compound	symmetry	system	method	remark	result	experiment
WPCl	-	sheet, +4% biaxial strain in its plane	PBEsol	doubtful	electron affinity χ 5.54 eV	-
MgZnO2	#26	on the lattice of CdZnO2	PBEsol	-	bulk modulus K 63 GPa	-
15R-ZnS	#160	-	PBEsol	-	average volume per atom 19.2 Å3/atom	volume 19.85 Å³/atom (15-layer polytype, diffraction)
CsCl-type BeCo	-	-	PBEsol	-	electronic density of states near the Fermi level (within about 0.2 eV) 0.921 states/eV per atom; average vF 3.561 10⁵ m/s; spin polarisation near the Fermi level -50.79 %; largest local magnetic moment (spin contribution) 0.388 μB	-
HfTaVN3	P3m1	on the lattice of HfTaNbN3	PBE	-	electronic density of states near the Fermi level (within about 0.2 eV) 0.643 states/eV per atom	-
MgCd3Hg3Te7	#160	+2% biaxial strain in the (0001) plane	PET-OMat-S (machine-learned potential)	-	E(ε) − E(0) 5.878 meV per atom; mean in-plane stress (negative in compression) 1.280 GPa	-
Zr3TiSe8	#25	-	r²SCAN	doubtful	electron effective mass 3.16 mₑ	-
SnGeSe4	I-4	+1.5% biaxial strain in the (001) plane	WC	doubtful: it relaxed to a cell whose proportions differ from the given one's by over 8%	average volume per atom 28.7 Å3/atom	-